[DFT-PBE] rutile germania (P42/mnm), -1.5% biaxial strain in the (001) plane (remark: without LO-TO splitting): highest zone-center phonon = 813 cm-1 [experimental value: unstrained GeO2 (rutile, P42/mnm): highest zone-centre phonon 870 cm⁻¹ (single crystal, B2g, Raman)]
[DFT-PBE] TiGeO4 (Cmmm), -2% biaxial strain in the (100) plane (remark: without LO-TO splitting): highest zone-center phonon = 819 cm-1
[DFT-PBEsol] InGa3N4 (P3m1) (remark: without LO-TO splitting): highest zone-center phonon = 705 cm-1
[MEAM (force field)] MgLi2 (Fd-3m), +2% biaxial strain in the (001) plane (remark: without LO-TO splitting): highest zone-center phonon = 407 cm-1
[SevenNet-l3i5 (machine-learned potential)] CuSbSeTe (P3m1) (remark: without LO-TO splitting): highest zone-center phonon = 215 cm-1
[PET-OMat-S (machine-learned potential)] ordered Sc0.4In0.4Ga0.2N (R3m) (remark: without LO-TO splitting): highest zone-center phonon = 621 cm-1
[SevenNet-l3i5 (machine-learned potential)] PbTaCSn (P3m1) (remark: without LO-TO splitting): highest zone-center phonon = 642 cm-1
[DFT-PBEsol] ZrTaSi2 (R-3m), +1% biaxial strain in the (0001) plane (remark: without LO-TO splitting): highest zone-center phonon = 371 cm-1
[GFN1-xTB (tight binding)] ordered AlP0.5As0.25Sb0.25 (Amm2) (remark: without LO-TO splitting): highest zone-center phonon = 414 cm-1
[GFN1-xTB (tight binding)] CoNi3Si8 (Pmmm) (remark: without LO-TO splitting): highest zone-center phonon = 346 cm-1
[PET-OMAD-S+D3(BJ) (machine-learned potential)] ordered Hg0.5Cd0.5Se (P3m1) (remark: without LO-TO splitting): highest zone-center phonon = 191 cm-1
[DFT (LDA)] SnSiO4 (Cmmm) (remark: without LO-TO splitting): highest zone-center phonon = 847 cm-1
[DFT-PBEsol] hafnium germanate (HfGeO4) (P-421m), on the lattice of HfTiO4 (remark: without LO-TO splitting): highest zone-center phonon = 762 cm-1
[DFT-PBE] magnesium aluminum oxide (MgAl2O4) (R3m), -1% biaxial strain in the (0001) plane (remark: without LO-TO splitting): highest zone-center phonon = 766 cm-1 [experimental value: unstrained MgAl2O4 (cubic spinel, Fd-3m): highest zone-centre phonon 768 cm⁻¹ (single crystal, confocal Raman)]
[PET-OMat-S (machine-learned potential)] BiAgGe2P4 (I-4) (remark: without LO-TO splitting): highest zone-center phonon = 342 cm-1
[DFT-PBEsol] C (Fd-3m), +2.4% biaxial strain in the (001) plane (remark: without LO-TO splitting): highest zone-center phonon = 1271 cm-1 [experimental value: unstrained C (diamond, Fd-3m): highest zone-centre phonon 1332 cm⁻¹ (single crystal, T2g, Raman)]